| crystal | symmetry | system | method | remark | result | measured |
|---|---|---|---|---|---|---|
| Tl3AsTe3 | P213 | (310) surface | r2SCAN+rVV10 | perhaps lowered by a distortion | surface energy 0.35 J/m² | - |
| trigonal Mg2SnAs2 | P-3m1 | - | TASK | - | theoretical excess of the least direct gap over the band gap in TASK 0.00 eV | - |
| monoclinic SrAg6Al4Ge2O12 | Cm | - | DFT-r2SCAN | - | shear modulus 61 GPa; Young's modulus 160 GPa | - |
| HfTi5O12 | Cmmm | - | r2SCAN with the gap of HSE06, with independent particles | - | film's extinction coefficient k at 532 nm 0.00; film's refractive index n at 532 nm 2.49 | - |
| trigonal V3C8O6 | P-31m | - | DFT-PBEsol | - | theoretical band gap 0.00 eV | - |
| tetragonal SiTe4 | P-4 | - | r2SCAN+rVV10 | - | volume 34.2 Å³ per atom | - |
| Y2Zr2O7 | Ama2 | - | DFT-r2SCAN | - | static dielectric constant 25.6 | - |
| Ca11Bi2O11 | C2/m | - | DFT-r2SCAN | - | least plasma energy over polarisations 0.00 eV; ratio of the second-greatest to the greatest of the three principal plasma energies 1; share of sunlight that a flat surface absorbs 45 %; transmittance of daylight through a film 10 nm thick 82 %; plasmonic quality −ε1/ε2 at 633 nm 0.00; reflectance at 633 nm 63 % | - |
| tetragonal TaNb2Se | P4/nmm | (0 0 1)-oriented surface | DFT-PBEsol | - | work function 4.04 eV | - |
| orthorhombic ordered In0.5Al1.5O3 | Pna2_1 | (0 1 1)-oriented surface | DFT-r2SCAN | may be polar | surface energy 1.28 J/m² | - |
| Li3Zr4Ni4In3Pb | R3m | - | DFT-HSE06 | - | theoretical least direct gap 0.72 eV; density 7.87 g/cm³; energy above competing phases 20 meV/atom | - |
| orthorhombic BaZn2O3 | Immm | - | TASK | - | theoretical excess of the least direct gap over the band gap in TASK 0.57 eV | - |
| cubic Y6ScS8 | Fm-3m | - | isotropic Eliashberg theory in r2SCAN | - | superconducting temperature by isotropic Eliashberg theory 0.2 K | - |
| Au3TaTe4 | P-43m | temperature: 600, bands: hse06, carriers: holes, doping: 19 | phonons at Γ and the response to a field (r2SCAN+rVV10) | - | static permittivity, as AMSET was given it 10.6; polar phonon's effective energy 9 meV | - |
| TiN | P63/mmc | - | DFT-r2SCAN | - | volume 9.6 Å³ per atom | TiN (Fm-3m): volume 9.51 Å³/atom (diffraction) |
| monoclinic Tl2CoMnO6 | P2_1/c | - | r2SCAN+U | - | electrons' distance to the next band at their edge 1.04 eV; holes' least distance to the next band, among the states near their edge 0.00 eV; hole mass in the lightest direction 0.83 mₑ; hole mass in the heaviest direction 11.2 mₑ; distance from the holes' edge to the other spin's 0.17 eV; holes' distance to the next band at their edge 0.14 eV | - |